First-principles data

GeLi4N6SnSr3 (Cm) by BEEF-vdW -> volume 14 Å^3/atom
CdCu2S2Se2Sn (C2), -0.75% biaxial strain in the (001) plane by r2SCAN meta-GGA -> volume 23 Å^3/atom
Ga2MgP4Si (I-42m) by PET-OMat-S+D3(BJ) (machine-learned potential) -> volume 20 Å^3/atom
L10 IrNb by vdW-DF-cx -> volume 16 Å^3/atom; vs experimental value: volume = 15.66 Å³/atom (diffraction)
MnS2Zn (P-4m2) by LDA+U -> volume 19 Å^3/atom
L10 AuCu, +1% uniaxial strain along [100] by r²SCAN+SOC -> volume 14 Å^3/atom; vs experimental value: unstrained AuCu (P4/mmm): volume = 14.39 Å³/atom (diffraction)
Mg2Te5Zn3 (I-4m2) by PET-OMAD-S (machine-learned potential) -> volume 30 Å^3/atom
As2PSb3Y6 (C2/m) by HSE06 hybrid DFT -> volume 27 Å^3/atom
Mo3Nb (Fm-3m) by PET-OMat-S (machine-learned potential) -> volume 16 Å^3/atom
Mo6PtSn (Pm-3) by PET-OMAD-S (machine-learned potential) -> volume 16 Å^3/atom
AlLuO8Ta2 (Cmmm) by r²SCAN+rVV10 -> volume 11 Å^3/atom
C15b Cu4MgSn, +2% biaxial strain in the (001) plane by DFT (PBEsol) -> volume 14 Å^3/atom